MACE-MPA-0 (machine-learned potential) predicts that tetragonal MnAl₄ in I4/m, no. 87 has a modulus of rigidity (Hill average) of 62.34 GPa, an E_VRH of 151.8 GPa, a stiffness matrix element C11 of 158.1 GPa, a stiffness matrix element C12 of 44.47 GPa, a stiffness matrix element C13 of 60.83 GPa and a stiffness matrix element C33 of 159.6 GPa.

DFT (r2SCAN) gives tetragonal SrMgHfPt₂ in I4̄m2, no. 119 an electronic density of states near the Fermi level (within about 0.4 eV) of 0.622 states/eV per atom.

DFT (PBEsol) gives tetragonal Ti₂FeIn in P4/mmm, no. 123 (remark: without LO-TO splitting) a highest optical phonon frequency at Γ of 295 cm^-1.

r2SCAN+D3(BJ) gives a neutral silver antisite on the copper site (AgCu) (site 2 of 2) in tetragonal AgCu₂BiF₈ in I4̄, no. 82 (24 atoms per supercell, pure elements as reference) (remark: doubtful) an energy of formation of 1.46 eV.

PET-OMat-S (machine-learned potential) predicts that cerium substituting for titanium (CeTi) in K2NiF4-type distrontium titanate (substituted fraction x = 1/5) has a substitution energy E_sub of 1.23 eV.

DFT (r2SCAN) gives a neutral In vacancy in TaNbIn in I4mm (27-atom cell) a mean radial shift ⟨Δr⟩ of the defect's first neighbours (negative if inward) of -0.037 Å and a maximum host-atom displacement Δr_max of 0.258 Å.

HISS predicts that triclinic Y₅ScAsS₅ in P1, no. 1 has a theoretical band gap of 0.00 eV.

DFT (LDA) gives the (010) surface of CsNa2F3 in Immm (4.6 Å film) an E_vac − E_CBM of 1.37 eV.

MACE-MPA-0 (machine-learned potential) predicts that a neutral Si vacancy (next to 2 C) in Si3C in Cmcm (32-atom cell, C-rich) (remark: doubtful: it relaxed to a cell whose proportions differ from the given one's by over 8%) has an energy of formation of 2.95 eV.

DFT (PBEsol) predicts that a neutral niobium antisite on the copper site (NbCu) in cubic NbIrCu₄ in F4̄3m, no. 216 (supercell of 24 atoms) has an electronic density of states near the Fermi level (within about 0.4 eV) of 0.503 states/eV per atom.

PET-MAD-S 1.6 (machine-learned potential) predicts that monoclinic HfZrTiS₄Se₂ in Cm, no. 8 (remark: doubtful: it includes the strain energy of another functional's geometry) has a mixing energy relative to Hf₂TiS₄Se₂ and Zr₂TiS₄Se₂ in the Cm structure of -1.767 meV per atom.

DFT (PBEsol) gives BiPS in Pnma a formation enthalpy of -0.12 eV atom⁻¹.

HISS predicts that a (101̄0)-oriented surface of hexagonal In₂AlAs₃ in P6₃mc, no. 186 (d_slab = 3.6 Å) has an E_vac − E_CBM of 3.21 eV.

N12 predicts that the (100) surface of Ta2VSi2 in P4/mbm (6.4 Å film) has a specific surface energy of 3.18 J/m2.

DFT (PBEsol) gives a (100)-oriented surface of tetragonal TaV₂Co₅ in I4/mmm, no. 139 (d_slab = 5.4 Å) a net magnetic moment μ of 0.26 μ_B/atom.

DFT (LDA) predicts that cubic elemental selenium in Pm3̄m, no. 221 has a mean atomic volume of 21.4 Å³ per atom. Experiment gives Se (P21/c) a volume of 29.25 Å³/atom (150 K, diffraction).

hybrid DFT (HSE06) predicts that tetragonal CaAl₄ in I4/mmm, no. 139 has an electronic density of states near the Fermi level (within about 0.4 eV) of 0.271 states/eV per atom.

MACE-MPA-0+D3(BJ) (machine-learned potential) predicts that tetragonal NaAgAl₂Se₄ in I4̄, no. 82 has a bulk modulus K of 44 GPa.

vdW-DF-cx predicts that monoclinic nickel phosphorus triselenide in C2/m, no. 12 (remark: not the ground state; doubtful: the moment doesn't fit the electron count, so bands are partly filled on this k-mesh) has a theoretical energy separation between the highest filled and lowest empty states of 0.000 eV.

r2SCAN+SOC predicts that the neutral ruthenium vacancy (VRu) in cubic Hf₂Ru₆C in Fm3̄m, no. 225 (36 atoms per supercell, pure elements as reference) has an energy of formation of 1.98 eV.

DFT (PBEsol) gives the neutral yttrium vacancy (VY) in hexagonal YOs₃B₂ in P6/mmm, no. 191 (supercell of 36 atoms) an electronic density of states near the Fermi level (within about 0.4 eV) of 0.666 states/eV per atom.

DFT (PBEsol) gives the (11-20) surface of Y2C electride in R-3m (8.9 Å film) an electronic density of states near the Fermi level (within about 0.2 eV) of 0.985 states/eV per atom.

DFT (PBEsol) predicts that a (110)-oriented surface of tetragonal Ta₃Mo₄Cr in P4/mmm, no. 123 (d_slab = 4.5 Å) has an electron work function of 4.58 eV.

hybrid DFT (HSE06) predicts that the neutral bismuth vacancy (VBi) (next to 6 Cu) in trigonal AuCu₅Sn₄Bi₂ in P3m1, no. 156 (36 atoms per supercell, pure elements as reference) (remark: doubtful: it includes the strain energy of another functional's geometry) has an energy of formation of 1.33 eV.